Ag2PdH2 in I4/mmm / PET-MAD-S 1.6 (machine-learned potential) / average volume per atom: 11.6 A^3/atom
Zn₁₀S₆Te₃Se in P1 / PBEsol / average volume per atom: 21.9 A^3/atom
SnCd₄SiO₈ in F-43m / SevenNet-0 (machine-learned potential) / average volume per atom: 13.4 A^3/atom
rutile WO₂ in P4₂/mnm / PBEsol / average volume per atom: 11.0 A^3/atom [expt.: WO2 (P21/c): volume 11.09 Å³/atom (diffraction)]
Co₂MoB₄ in Immm / LDA / average volume per atom: 7.9 A^3/atom [expt.: volume 8.34 Å³/atom (diffraction)]
TaBi₂SbO₈ in Cm / SevenNet-0+D3(BJ) (machine-learned potential) / average volume per atom: 13.7 A^3/atom
LiF in Fm-3m / rSCAN / average volume per atom: 8.1 A^3/atom [expt.: volume 8.17 Å³/atom (diffraction)]
PbBaSrF₆ in P3m1 / PBE / average volume per atom: 18.7 A^3/atom
SnSSe in P2/m / PBE+D3(BJ) / average volume per atom: 24.1 A^3/atom
Cs₂O in Fm-3m / PBEsol / average volume per atom: 29.6 A^3/atom [expt.: Cs2O (R-3m): volume 33.10 Å³/atom (diffraction)]
Al₂AsP in P-4m2 / PBEsol / average volume per atom: 21.6 A^3/atom
bcc Cr / PBE (remark: doubtful) / average volume per atom: 11.5 A^3/atom [expt.: volume 11.99 Å³/atom (diffraction)]
Sr₃BaLi₂Na₂H₁₂ in P-4m2 / SevenNet-l3i5 (machine-learned potential) / average volume per atom: 12.8 A^3/atom
Ag6SiSb in Pmm2 / PET-MAD-S 1.6 (machine-learned potential) / average volume per atom: 18.1 A^3/atom
Cu6BrCl5 in P31m / PBE / average volume per atom: 20.5 A^3/atom
CoAgCu2 in P4/mmm / EAM (force field) / average volume per atom: 13.4 A^3/atom
SnCdSb₂ in P3m1 / PET-OMat-S (machine-learned potential) / average volume per atom: 36.5 A^3/atom
Si₃C₅ in P-43m / MACE-MPA-0 (machine-learned potential) / average volume per atom: 9.4 A^3/atom
Ga₃InAl₂As₆ in P31m / PET-OMAD-S+D3(BJ) (machine-learned potential) / average volume per atom: 22.9 A^3/atom
fergusonite NbYO₄ / PBEsol / average volume per atom: 12.1 A^3/atom [expt.: volume 12.36 Å³/atom (diffraction)]
ottemannite Sn₂S₃ / PBEsol / average volume per atom: 22.9 A^3/atom [expt.: volume 23.34 Å³/atom (diffraction)]
Ba3SrIn2Ta2O12 in I4mm / PBE / average volume per atom: 14.7 A^3/atom
Mg3Zn2Cd3S8 in Pm / LDA / average volume per atom: 21.8 A^3/atom
TaSe₂ in P6₃/mmc / PBE+D3(BJ) / average volume per atom: 21.5 A^3/atom [expt.: volume 21.58 Å³/atom (diffraction)]